DFT results

Compound	Symmetry	System	Functional	Result	lab value
tetragonal Co1 Ir6 Os3	P4/nmm	-	r²SCAN	largest atomic moment 2.01 μB; magnetisation 0.20 T; size of the spin polarisation at Fermi level 10 %; lead of parallel spins over the best other order 1 meV per magnetic atom	-
monoclinic Ac1 Bi1 I5 La1	C2/m	-	HSE06	calculated least direct gap 1.24 eV	-
HfSCl	Pmmn	-	HSE06+D3	volume 20.8 Å³ per atom	-
tetragonal Ce1 O4 Si1	I4_1/amd	-	PBE	volume 13.0 Å³ per atom	volume = 12.49 Å³/atom (diffraction)
rhombohedral Co1 H6 Li3	R-3	treated as non-magnetic	r²SCAN	volume 7.5 Å³ per atom	-
K4LiMnFe4O10	I-42d	-	r2SCAN+U	formation energy -1.80 eV per atom	-
Fe3VO6	C2	-	r2SCAN+U	density 4.78 g/cm³; energy above competing phases 42 meV/atom	-
RaBaSiS4	Pnma	-	r2SCAN+rVV10	volume 27.9 Å³ per atom	-
tetragonal Fe1 Ir1 Mn2	P4/mmm	-	r²SCAN	largest atomic moment 3.66 μB; magnetisation 0.57 T; size of the spin polarisation at Fermi level 64 %; lead of parallel spins over the best other order -203 meV per magnetic atom	-
tetragonal In1 Sc1 Te4 Tl2	I-42m	-	r2SCAN+rVV10	magnetic moment 0.00 μB per atom	-
orthorhombic Ac2 S5 Zr1	Pbam	-	r²SCAN	volume 24.5 Å³ per atom	-
Rb3GdV2O8	P-3m1	-	PBE	formation energy -2.56 eV per atom	-